Simulation summary

[PBEsol+D3(BJ)] NaBeP(100) surface (P4/nmm), 13.1 Å film: ionization potential = 3.7 eV
[r²SCAN] Sc₂InN₃(100) surface (Pmmn), 9.6 Å film: ionization potential = 4.1 eV
[GGA-PBEsol] Li₂MgTiO₄(100) surface (I4̄m2), 10.1 Å film: ionization potential = 5.7 eV
[mBEEF] GaAlNAs(100) surface (Pmn2₁), 5.2 Å film: ionization potential = 5.4 eV
[GGA-PBEsol] silver nickelate (AgNiO₂) (C2/m), (100)-oriented surface, 5.2 Å film: ionization potential = 5.2 eV
[HISS] Pb₃Sn₂SeTe₄(100) surface (Imm2), 8.9 Å film: ionization potential = 4.8 eV
[HSE] RbTlS(112̄0) surface (P3m1), 8.6 Å film: ionization potential = 3.9 eV
[GGA-PBEsol] CsInBr3 (P-1), (001) surface, 8.7 Å film: ionization potential = 5.8 eV
[HISS] TiO2-II (Pbcn), (110) surface, 10.5 Å film: ionization potential = 9.0 eV [experiment: TiO2 (P42/mnm): ionisation energy = 8 eV ((110) face)]
[HSE] ordered InGaS₁.₅Se₁.₅(100) surface (C2), 4.8 Å film: ionization potential = 6.4 eV
[r²SCAN] ytterbium(II) bromide (YbBr₂) (Pnnm), (110)-oriented surface, 9.3 Å film (remark: doubtful: two programs disagree under PBEsol; 4f levels left out): ionization potential = 7.6 eV
[HSE] ordered PbSe₀.₅Te₀.₅(100) surface (I4₁/amd), 9.4 Å film: ionization potential = 4.7 eV
[TASK] RbCdIrCl₆(112̄0) surface (P312), 6.5 Å film: ionization potential = 6.5 eV
[r2SCAN+D3(BJ)-ATM] ordered Cd₀.₆Hg₀.₄Se₀.₂Te₀.₈(112̄0) surface (R3m), 4.5 Å film: ionization potential = 5.5 eV
[LDA] HgZnO2 (R-3m), (11-20) surface, 6.4 Å film: ionization potential = 6.1 eV
[GGA-PBEsol] GaAl₂P₃(010) surface (Cmc2₁), 10.0 Å film: ionization potential = 5.6 eV